Simulation summary

[MACE-MPA-0 (machine-learned potential)] CaCuSe2 (P4/mmm): elastic stiffness coefficient c11 = 104.7 GPa, elastic stiffness coefficient c12 = 55.50 GPa, elastic stiffness coefficient c13 = 16.52 GPa, elastic stiffness coefficient c33 = 66.24 GPa, elastic stiffness coefficient c44 = 7.54 GPa
[PET-OMat-S (machine-learned potential)] CsHf2P2 (I4/mmm): elastic stiffness coefficient c11 = 53.36 GPa, elastic stiffness coefficient c12 = 57.19 GPa, elastic stiffness coefficient c13 = 6.10 GPa, elastic stiffness coefficient c33 = 43.37 GPa, elastic stiffness coefficient c44 = 2.51 GPa
[PBE] CaHgAs (P63/mmc) (remark: doubtful: the cell is unstable against strain in DFT): elastic stiffness coefficient c11 = 61.28 GPa, elastic stiffness coefficient c12 = 123.0 GPa, elastic stiffness coefficient c13 = 25.68 GPa, elastic stiffness coefficient c33 = 57.68 GPa, elastic stiffness coefficient c44 = 25.54 GPa
[rigid-ion Morse (force field)] CaZnO2 (R3m): elastic stiffness coefficient c11 = 111.8 GPa, elastic stiffness coefficient c12 = 70.10 GPa, elastic stiffness coefficient c13 = 74.59 GPa, elastic stiffness coefficient c33 = 203.6 GPa, elastic stiffness coefficient c44 = -4.38 GPa
[MACE-MPA-0 (machine-learned potential)] NaAuCl2 (P3m1): elastic stiffness coefficient c11 = -1.97 GPa, elastic stiffness coefficient c12 = 79.15 GPa, elastic stiffness coefficient c13 = 17.27 GPa, elastic stiffness coefficient c33 = 28.24 GPa, elastic stiffness coefficient c44 = -1.39 GPa
[PET-OMat-S (machine-learned potential)] Na3SbTe4 (Pm-3m): elastic stiffness coefficient c11 = 80.23 GPa, elastic stiffness coefficient c12 = 2.65 GPa, elastic stiffness coefficient c44 = -3.59 GPa
[PBE+D3(BJ)] Mg2BiCl (R3m): elastic stiffness coefficient c11 = 63.27 GPa, elastic stiffness coefficient c12 = 37.12 GPa, elastic stiffness coefficient c13 = 19.15 GPa, elastic stiffness coefficient c33 = 31.30 GPa, elastic stiffness coefficient c44 = 16.21 GPa
[PET-MAD-S 1.6 (machine-learned potential)] Os2AgZn4Ga (R-3m): elastic stiffness coefficient c11 = 236.4 GPa, elastic stiffness coefficient c12 = 151.9 GPa, elastic stiffness coefficient c13 = 112.5 GPa, elastic stiffness coefficient c33 = 273.5 GPa, elastic stiffness coefficient c44 = 2.62 GPa
[PET-OMat-S (machine-learned potential)] molybdenum (Fm-3m) (remark: doubtful: the cell is unstable against strain in DFT): elastic stiffness coefficient c11 = 135.0 GPa, elastic stiffness coefficient c12 = 279.1 GPa, elastic stiffness coefficient c44 = -11.87 GPa
[PBE] BaHgTe2 (R-3m): elastic stiffness coefficient c11 = 32.23 GPa, elastic stiffness coefficient c12 = 45.01 GPa, elastic stiffness coefficient c13 = 26.90 GPa, elastic stiffness coefficient c33 = 48.50 GPa, elastic stiffness coefficient c44 = -0.89 GPa
[EAM (force field)] PtAgCuAl (F-43m): elastic stiffness coefficient c11 = 29.54 GPa, elastic stiffness coefficient c12 = 91.18 GPa, elastic stiffness coefficient c44 = 41.35 GPa
[PET-OMat-S (machine-learned potential)] Cu4As2S (P4/mmm): elastic stiffness coefficient c11 = 142.3 GPa, elastic stiffness coefficient c12 = 59.20 GPa, elastic stiffness coefficient c13 = 47.56 GPa, elastic stiffness coefficient c33 = 160.4 GPa, elastic stiffness coefficient c44 = 4.87 GPa
[PET-OMat-S (machine-learned potential)] TiCoAl (P3m1): elastic stiffness coefficient c11 = 164.0 GPa, elastic stiffness coefficient c12 = 49.09 GPa, elastic stiffness coefficient c13 = 86.30 GPa, elastic stiffness coefficient c33 = 224.2 GPa, elastic stiffness coefficient c44 = 33.23 GPa
[MACE-MPA-0 (machine-learned potential)] PbZnSeTe (P3m1): elastic stiffness coefficient c11 = 51.51 GPa, elastic stiffness coefficient c12 = 20.65 GPa, elastic stiffness coefficient c13 = 11.47 GPa, elastic stiffness coefficient c33 = 30.36 GPa, elastic stiffness coefficient c44 = 0.30 GPa
[LDA] Pd2ScHg (Fm-3m) (remark: doubtful: the cell is unstable against strain in DFT): elastic stiffness coefficient c11 = 138.8 GPa, elastic stiffness coefficient c12 = 162.9 GPa, elastic stiffness coefficient c44 = 67.29 GPa
[PET-OMat-S (machine-learned potential)] Ga2TeS (R-3m): elastic stiffness coefficient c11 = 66.46 GPa, elastic stiffness coefficient c12 = 42.12 GPa, elastic stiffness coefficient c13 = 43.44 GPa, elastic stiffness coefficient c33 = 68.86 GPa, elastic stiffness coefficient c44 = 9.90 GPa
[PET-OMat-S (machine-learned potential)] HfZrFeAl (F-43m): elastic stiffness coefficient c11 = 116.4 GPa, elastic stiffness coefficient c12 = 121.5 GPa, elastic stiffness coefficient c44 = -10.50 GPa
[MACE-MPA-0 (machine-learned potential)] Ag2MgC2O6 (R-3): elastic stiffness coefficient c11 = 128.3 GPa, elastic stiffness coefficient c12 = 44.07 GPa, elastic stiffness coefficient c13 = 44.30 GPa, elastic stiffness coefficient c33 = 65.63 GPa, elastic stiffness coefficient c44 = -2.85 GPa
[PET-OMat-S (machine-learned potential)] NaZn2Mg2 (I4/mmm) (remark: doubtful: it relaxed to a cell whose proportions differ from the given one's by over 8%): elastic stiffness coefficient c11 = 21.72 GPa, elastic stiffness coefficient c12 = 33.98 GPa, elastic stiffness coefficient c13 = 24.31 GPa, elastic stiffness coefficient c33 = 46.03 GPa, elastic stiffness coefficient c44 = 14.63 GPa
[PBEsol] Co2OS (P-6m2) (remark: doubtful: the cell is unstable against strain in DFT): elastic stiffness coefficient c11 = 310.1 GPa, elastic stiffness coefficient c12 = 169.4 GPa, elastic stiffness coefficient c13 = 157.5 GPa, elastic stiffness coefficient c33 = 407.0 GPa, elastic stiffness coefficient c44 = -17.82 GPa
[SevenNet-0 (machine-learned potential)] LuScO3 (P3m1): elastic stiffness coefficient c11 = 258.8 GPa, elastic stiffness coefficient c12 = 169.3 GPa, elastic stiffness coefficient c13 = 115.0 GPa, elastic stiffness coefficient c33 = 169.5 GPa, elastic stiffness coefficient c44 = 73.58 GPa
[MACE-MPA-0 (machine-learned potential)] HfZr2SiO8 (I-4): elastic stiffness coefficient c11 = 318.3 GPa, elastic stiffness coefficient c12 = 224.2 GPa, elastic stiffness coefficient c13 = 125.2 GPa, elastic stiffness coefficient c33 = 302.7 GPa, elastic stiffness coefficient c44 = -1.43 GPa
[SevenNet-l3i5 (machine-learned potential)] ordered Mo0.5W0.5N (P4/mmm): elastic stiffness coefficient c11 = 289.9 GPa, elastic stiffness coefficient c12 = 476.1 GPa, elastic stiffness coefficient c13 = 263.9 GPa, elastic stiffness coefficient c33 = 428.5 GPa, elastic stiffness coefficient c44 = -92.43 GPa
[PET-MAD-S 1.6 (machine-learned potential)] BaIn4Si3 (P4/mmm) (remark: doubtful: it relaxed to a cell whose proportions differ from the given one's by over 8%): elastic stiffness coefficient c11 = 57.58 GPa, elastic stiffness coefficient c12 = 39.05 GPa, elastic stiffness coefficient c13 = 28.33 GPa, elastic stiffness coefficient c33 = 86.80 GPa, elastic stiffness coefficient c44 = -16.37 GPa
[PET-MAD-S 1.6 (machine-learned potential)] K2InAs (P63/mmc): elastic stiffness coefficient c11 = -2.26 GPa, elastic stiffness coefficient c12 = 50.91 GPa, elastic stiffness coefficient c13 = 5.55 GPa, elastic stiffness coefficient c33 = 37.99 GPa, elastic stiffness coefficient c44 = 9.24 GPa
[PET-MAD-S 1.6 (machine-learned potential)] TaGe (F-43m) (remark: doubtful: the cell is unstable against strain in DFT): elastic stiffness coefficient c11 = 82.92 GPa, elastic stiffness coefficient c12 = 93.50 GPa, elastic stiffness coefficient c44 = -21.45 GPa
[MACE-MPA-0 (machine-learned potential)] HfZr2SnSe8 (I-4): elastic stiffness coefficient c11 = 117.6 GPa, elastic stiffness coefficient c12 = 51.00 GPa, elastic stiffness coefficient c13 = 43.34 GPa, elastic stiffness coefficient c33 = 90.63 GPa, elastic stiffness coefficient c44 = -1.80 GPa
[PET-OMAD-S (machine-learned potential)] HfPdGe (P4/nmm): elastic stiffness coefficient c11 = 134.7 GPa, elastic stiffness coefficient c12 = 94.11 GPa, elastic stiffness coefficient c13 = 96.21 GPa, elastic stiffness coefficient c33 = 273.4 GPa, elastic stiffness coefficient c44 = -22.77 GPa
[r2SCAN] rock-salt nickel oxide (remark: not the ground state; doubtful): elastic stiffness coefficient c11 = 385.2 GPa, Poisson's ratio (Hill) = 0.301, longitudinal acoustic velocity (polycrystalline average) = 7.178 km/s; vs measured: C11 = 271 GPa (298 K, ultrasonic), Poisson's ratio = 0.28 (single crystal, 298 K), longitudinal speed of sound = 6.58 km/s (298 K)
[PET-OMat-S (machine-learned potential)] Al4C2Si (R3m): elastic stiffness coefficient c11 = 177.7 GPa, elastic stiffness coefficient c12 = 104.4 GPa, elastic stiffness coefficient c13 = 54.16 GPa, elastic stiffness coefficient c33 = 165.3 GPa, elastic stiffness coefficient c44 = -16.44 GPa
[PBE+D3] ordered HgS0.5Te0.5 (P3m1) (remark: doubtful): elastic stiffness coefficient c11 = 55.27 GPa, elastic stiffness coefficient c12 = 41.67 GPa, elastic stiffness coefficient c13 = 32.85 GPa, elastic stiffness coefficient c33 = 75.36 GPa, elastic stiffness coefficient c44 = 3.14 GPa
[MACE-MPA-0 (machine-learned potential)] ordered Ir2Si0.5Ge0.5 (P-6m2): elastic stiffness coefficient c11 = 351.8 GPa, elastic stiffness coefficient c12 = 447.8 GPa, elastic stiffness coefficient c13 = 235.6 GPa, elastic stiffness coefficient c33 = 391.6 GPa, elastic stiffness coefficient c44 = 54.33 GPa